Simulation summary

r²SCAN+rVV10 predicts that lanthanum yttrium nickel telluride (LaYNi2Te5) (space group #10) has a calculated band gap of 0.00 eV. r2SCAN gives the (001) face of Bi3RhZrIr3O14 (space group #5) a work function of 4.16 eV. r2SCAN predicts that intermetallic Fe2RhAl3 (space group #12) has an enthalpy of formation of -0.51 eV/atom. r²SCAN+rVV10 predicts that Ti2OSe2 (space group #164) has an enthalpy of formation of -1.85 eV/atom. r2SCAN gives nickel indium carbide (NiInC) (space group #6) an enthalpy of formation of -0.07 eV/atom. r2SCAN gives GdCoAl2 (space group Cmcm) a net magnetization of 1.84 μB/atom. r²SCAN+rVV10 predicts that cesium thallium cadmium telluride (CsTl3Cd6Te8) (space group #164) has a net magnetization of 0.00 μB/atom. r2SCAN gives MgGa2SiP4 (space group #121) a net magnetization of 0.00 μB/atom. r2SCAN gives La2MgGeO6 (space group #14) an enthalpy of formation of -3.13 eV/atom. r²SCAN+U predicts that copper vanadium oxide (Cu2VO3) (space group #147) (remark: the magnetic order is undecided) has a maximum atomic magnetic moment μ_max of 0.84 Bohr magnetons, a spontaneous magnetization of 0.04 T, a modulus of the electron spin polarization P(EF) of 21 % and a min(E_non-FM) − EFM of 4 meV per magnetic atom. r2SCAN gives the (111) surface of Cs2SbBrCl5 (space group I41/amd) a work function of 5.39 eV. HSE06 predicts that silver copper iodide (AgCuI2) (space group #122) has a calculated direct gap Eg^dir of 2.43 eV. r2SCAN gives indium titanium nitride (InTi3N5) (space group #6) a net magnetization of 0.00 μB/atom. r²SCAN+rVV10 gives molybdenum manganese antimonide (MoMnSb2) (space group #8) a mass per unit volume of 7.46 g/cm³, an energy relative to competing phases of 61 meV/atom, a cohesive energy of 3.83 eV/atom and an electronic DOS g(EF) of 0.42 per eV per atom. r²SCAN+rVV10 gives LiYZrON2 (space group #44) a volume of 12.7 Å³/atom. r2SCAN gives beryllium indium oxide (Be3In2O4) (space group #134) an enthalpy of formation of -2.04 eV/atom. r2SCAN gives Zr8C4N3 (space group #12) a bulk modulus B of 221 GPa. r2SCAN gives barium silver zinc oxide (BaAgZnO3) (space group #36) an enthalpy of formation of -1.59 eV/atom. r2SCAN predicts that cesium rubidium strontium silicide (CsRbSrSi4) (space group #4) has an enthalpy of formation of -0.22 eV/atom. r²SCAN+U predicts that AgTiO2 (space group C2/m) has a maximum atomic magnetic moment μ_max of 0.14 Bohr magnetons, a spontaneous magnetization of 0.01 T, a modulus of the electron spin polarization P(EF) of 31 % and a min(E_non-FM) − EFM of 14 meV per magnetic atom. r2SCAN predicts that the (120) surface of FeCo2B (space group Pnma) has a work function of 4.50 eV. r2SCAN predicts that manganese rhodium phosphide (MnRhP) (space group #189) has a maximum atomic magnetic moment μ_max of 3.68 Bohr magnetons, a spontaneous magnetization of 0.00 T, a modulus of the electron spin polarization P(EF) of 0.00 % and a min(E_non-FM) − EFM of -9 meV per magnetic atom. When it is measured, the saturation moment per atom is 1.067 μB (single crystal, 2 K, SQUID magnetometry). r²SCAN+U+rVV10 predicts that nickel cobalt tin oxide (NiCoSnO5) (space group #14) has a volume of 9.9 Å³/atom. r2SCAN predicts that InSi6 (space group P-3m1) has an enthalpy of formation of 0.01 eV/atom.